Calculated properties

Crystal & Symmetry & Case & Method & Remark & Result & lab value \\
\hline
GeTi$_8$ & P-62m, #189 & - & r²SCAN & - & formation enthalpy -0.15 eV/atom & - \\
HgHfF6 & R-3 & - & r²SCAN & - & average volume per atom 16.2 Å^3/atom & - \\
Cd$_3$GaSb$_3$ & P4$_2$/ncm, #138 & - & r2SCAN+rVV10 & - & formation enthalpy 0.02 eV/atom & - \\
HfMn$_3$Rh$_4$ & R-3m, #166 & - & r²SCAN & - & maximum local magnetic moment 3.91 Bohr magnetons; magnetization 1.33 T; absolute DOS spin polarization at E$_F$ 36 %; ferromagnetic stabilization energy relative to the lowest competing magnetic order 26.7 meV per magnetic atom & - \\
tetragonal strontium lanthanum chromium oxide (SrLaCrO$_{4}$) & #107 & - & r2SCAN+U & - & theoretical band gap 2.48 eV & - \\
BaFeO$_6$RaW & I-4m2, #119 & - & r2SCAN+U & - & theoretical band gap 1.75 eV & - \\
B$_3$Sc$_6$Sn$_2$ & I4/mmm, #139 & - & r²SCAN & - & ρ 4.32 g/cm³; energy above the lowest-energy combination of other phases 324 meV per atom; atomization energy per atom 4.90 eV/atom; DOS at E$_F$ 0.50 per eV per atom & - \\
Ta2GaC & R3m & - & r²SCAN & - & energy above the lowest-energy combination of other phases -19 meV per atom; DOS at E$_F$ 0.34 per eV per atom & - \\
NbOCl2 & C2/c & - & r²SCAN & - & ρ 3.49 g/cm³; energy above the lowest-energy combination of other phases -38 meV per atom; atomization energy per atom 5.04 eV/atom & - \\
F$_2$Pb & P4/nmm, #129 & - & r2SCAN+rVV10 & - & net magnetization 0.00 μ_B/atom & - \\
CaCo$_4$O$_5$ & Cmc2$_1$, #36 & - & r2SCAN+U & - & net magnetization 0.00 μ_B/atom & - \\
Li$_3$O$_8$TiV$_3$ & R-3m, #166 & - & r2SCAN+U & the magnetic order is undecided & net magnetization 0.13 μ_B/atom & - \\
Li2MoSn6 & I4/m & - & r²SCAN & - & ρ 6.91 g/cm³; energy above the lowest-energy combination of other phases 116 meV per atom; atomization energy per atom 3.18 eV/atom; DOS at E$_F$ 0.56 per eV per atom & - \\
Hg$_{15}$Mn$_2$O$_3$ & P1, #1 & - & r²SCAN & - & ρ 11.84 g/cm³; atomization energy per atom 1.57 eV/atom; DOS at E$_F$ 0.253 per eV per atom & - \\
AuBiI$_4$ & P2/m, #10 & - & PBE & - & average volume per atom 44.1 Å^3/atom & - \\
Cu$_3$O$_4$Pd & P4$_2$/m, #84 & - & r²SCAN & the magnetic order is undecided & maximum local magnetic moment 0.59 Bohr magnetons; magnetization 0.00 T; absolute DOS spin polarization at E$_F$ 0.0 %; ferromagnetic stabilization energy relative to the lowest competing magnetic order -3 meV per magnetic atom & - \\
CuFe$_3$Na$_2$O$_8$ & C2/m, #12 & - & r²SCAN & - & average volume per atom 11.4 Å^3/atom & - \\
Au$_3$K$_3$Sb$_2$ & R-3m, #166 & - & PBE & - & average volume per atom 31.8 Å^3/atom & volume = 29.83 Å³/atom (diffraction) \\
HI$_2$W & Cmcm, #63 & - & r2SCAN+U+rVV10 & - & average volume per atom 28.7 Å^3/atom & - \\
CaNi$_2$Zn$_3$ & P6/mmm, #191 & - & r²SCAN & - & average volume per atom 15.4 Å^3/atom & - \\
Ta4Rh5Sb5 & I-4 & - & r2SCAN with spin-orbit coupling & - & α$_R$ (CBM, r2SCAN) 0.25 eV Å; fraction of the CBM spin texture along a single axis (r2SCAN) 99 %; overall uniaxial spin fraction at the conduction band minimum in r²SCAN 50 %; ΔE$_{valley}$ (VBM, r2SCAN) 0.000 meV & - \\
LiAsSe2 & P21/c & start: r²SCAN & GW (G₀W₀@r2SCAN) & - & theoretical band gap 1.40 eV & LiAsSe2 (Cc): band gap = 1.11 eV (powder) \\
Cl$_6$Mn$_2$Ni & C2/m, #12 & - & PBE & - & maximum local magnetic moment 4.25 Bohr magnetons; magnetization 0.00 T & - \\
C3S2Cl3F & P-1 & - & r2SCAN+D4 & - & average volume per atom 19.3 Å^3/atom & - \\
BiO$_2$Rb & R-3m, #166 & - & HSE06 & - & theoretical minimum vertical gap between the valence and conduction bands 2.69 eV & - \\
O$_{11}$P$_4$Sr & P1, #1 & - & r²SCAN & - & net magnetization 0.00 μ_B/atom & - \\
Cl$_6$Cs$_2$HgPb & C2/m, #12 & - & r2SCAN+rVV10 & - & average volume per atom 30.9 Å^3/atom & - \\
Hf6Cu3Al4 & C2/m & - & r²SCAN & - & theoretical band gap 0.00 eV & - \\
Au$_3$Cs$_4$I$_{13}$ & Im-3, #204 & element: Cs & PBEsol, harmonic & - & lowest zone-centre optic phonon wavenumber calculated with PBEsol (negative when imaginary) 11 cm-1; PBEsol wavenumber of the highest mode at q = 0 with no LO-TO correction 184 cm-1; lowest phonon frequency at cell-doubling q-points (PBEsol, negative if imaginary) 12 cm-1; PBEsol minimum phonon frequency ω$_{min}$ (negative if imaginary, otherwise set to 0) 0 cm-1; maximum lattice vibrational frequency at the PBEsol level 184 cm-1; ⟨ω$_{ph}$⟩ from PBEsol 62 cm-1 & - \\
BaCdOSe & P6$_3$mc, #186 & - & r2SCAN+rVV10 & - & ρ 5.73 g/cm³; energy above the lowest-energy combination of other phases -36 meV per atom; atomization energy per atom 4.17 eV/atom & - \\
TiRe2Os & Cmcm & - & r²SCAN & - & ρ 16.94 g/cm³; energy above the lowest-energy combination of other phases 321 meV per atom; atomization energy per atom 7.06 eV/atom; DOS at E$_F$ 0.83 per eV per atom & - \\
Cl$_4$CrV & C2/c, #15 & - & PBE+U & - & ρ 2.75 g/cm³ & - \\